First-principles data

příbramite (CuSbSe2) in #62 | r²SCAN+rVV10 | formation energy: -0.25 eV per atom [experiment: formation enthalpy = -0.2552 eV/atom (powder, 298 K, EMF)]
Dy2Ti2O5S2 in I4/mmm | r²SCAN+rVV10 | formation energy: -3.27 eV per atom
Zr4Pt2N in Fd-3m | DFT-r2SCAN | formation energy: -1.31 eV per atom
CdRuO4 in #2 | DFT-r2SCAN | formation energy: -1.04 eV per atom
scheelite-type KReO4 | DFT-r2SCAN | formation energy: -2.05 eV per atom [experiment: formation enthalpy = -1.8949 eV/atom (298 K)]
Sr2SiS4 in #11 | DFT-HSE06 | formation energy: -1.73 eV per atom
Mn4RuAl5 in P4/m | DFT-r2SCAN | formation energy: -0.37 eV per atom
SrRh12B6 in R-3m | DFT-r2SCAN | formation energy: -0.39 eV per atom